{"compound": "K3P", "space_group": "P63/mmc, no. 194", "method": "PBEsol", "remark": "without LO-TO splitting", "ω_max(Γ) [cm-1]": 171}
{"compound": "CdBe3SeTe3", "space_group": "Amm2, no. 38", "method": "PBEsol+D3(BJ)", "remark": "without LO-TO splitting", "ω_max(Γ) [cm-1]": 526}
{"compound": "VCr2Rh9", "space_group": "P-3m1, no. 164", "method": "PBEsol", "remark": "without LO-TO splitting", "ω_max(Γ) [cm-1]": 278}
{"compound": "Cu3C", "space_group": "P6322, no. 182", "method": "vdW-DF-C09", "remark": "without LO-TO splitting", "ω_max(Γ) [cm-1]": 634}
{"compound": "Ni2GeO6", "space_group": "C2/m, no. 12", "system": "in the Pd2GeO6 lattice", "method": "r²SCAN+rVV10", "remark": "without LO-TO splitting", "ω_max(Γ) [cm-1]": 588}
{"compound": "LaFCl2", "space_group": "P63/mmc", "method": "rVV10", "remark": "without LO-TO splitting", "ω_max(Γ) [cm-1]": 332}
{"compound": "In2TeS4", "space_group": "C2/m", "system": "-2.25% biaxial strain in the (001) plane, other dimensions held", "method": "MACE-MPA-0+D3(BJ) (machine-learned potential)", "remark": "without LO-TO splitting", "ω_max(Γ) [cm-1]": 344}
{"compound": "HfMoV4", "space_group": "F-43m, no. 216", "method": "HSE06", "remark": "without LO-TO splitting", "ω_max(Γ) [cm-1]": 320}
{"compound": "TiPd", "space_group": "P4/nmm, no. 129", "method": "HSE06", "remark": "without LO-TO splitting", "ω_max(Γ) [cm-1]": 288}
{"compound": "AuGeAs2", "space_group": "C2/m, no. 12", "system": "(100) plane strained biaxially by +1%", "method": "r2SCAN", "remark": "without LO-TO splitting", "ω_max(Γ) [cm-1]": 252}
{"compound": "InVO2", "space_group": "R-3m", "method": "PET-OMat-S (machine-learned potential)", "remark": "without LO-TO splitting", "ω_max(Γ) [cm-1]": 522}
{"compound": "SrRu2O6", "space_group": "P-31m, no. 162", "system": "+2.25% shear, axes [1-100] and [0001]", "method": "vdW-DF3-opt2", "remark": "without LO-TO splitting", "ω_max(Γ) [cm-1]": 649, "expt.": "unstrained SrRu2O6 (layered hexagonal, Ru honeycomb, P-31m): highest zone-centre phonon 632.5 cm⁻¹ (powder, 300 K, polarized Raman)"}
{"compound": "Ga7AlN5As3", "space_group": "P3m1, no. 156", "system": "under biaxial strain of -4.5% in the (0001) plane, other dimensions fixed", "method": "r2SCAN", "remark": "without LO-TO splitting", "ω_max(Γ) [cm-1]": 664}
{"compound": "ScTiRh", "space_group": "P-62m, no. 189", "method": "HSE06", "remark": "without LO-TO splitting", "ω_max(Γ) [cm-1]": 312}
{"compound": "PdPtSi2", "space_group": "Pmc21", "method": "PBEsol", "remark": "without LO-TO splitting", "ω_max(Γ) [cm-1]": 395}
{"compound": "Li2BaBiP", "space_group": "I4mm", "method": "PET-MAD-S 1.6 (machine-learned potential)", "remark": "without LO-TO splitting", "ω_max(Γ) [cm-1]": 354}
{"compound": "ScHfAg4", "space_group": "P4/mmm", "method": "HSE06", "remark": "without LO-TO splitting", "ω_max(Γ) [cm-1]": 211}
{"compound": "GaAl6P4As3", "space_group": "R3m, no. 160", "system": "(11-20) plane strained biaxially by -1%", "method": "r2SCAN", "remark": "without LO-TO splitting", "ω_max(Γ) [cm-1]": 479}
{"compound": "Pt2Ge", "space_group": "I4/mmm, no. 139", "method": "PET-MAD-S 1.6 (machine-learned potential)", "remark": "without LO-TO splitting", "ω_max(Γ) [cm-1]": 227}
{"compound": "MgSiO3 post-perovskite", "space_group": "Cmcm", "system": "+2.25% shear strain between [010] and [100]", "method": "HISS", "remark": "without LO-TO splitting", "ω_max(Γ) [cm-1]": 867, "expt.": "unstrained MgSiO3 (R-3): highest zone-centre phonon 802 cm⁻¹ (powder, 293 K, Raman spectroscopy)"}
{"compound": "Ga2Sb2TeS3Se2", "space_group": "P1", "method": "MACE-MPA-0 (machine-learned potential)", "remark": "without LO-TO splitting", "ω_max(Γ) [cm-1]": 313}
{"compound": "CaZr2TeO8", "space_group": "Cmmm, no. 65", "method": "r2SCAN", "remark": "without LO-TO splitting", "ω_max(Γ) [cm-1]": 793}
{"compound": "PbTe2", "space_group": "Pa-3", "method": "PBEsol", "remark": "without LO-TO splitting", "ω_max(Γ) [cm-1]": 174}
{"compound": "Ti2CAs", "space_group": "R3m", "method": "PBEsol", "remark": "without LO-TO splitting", "ω_max(Γ) [cm-1]": 614}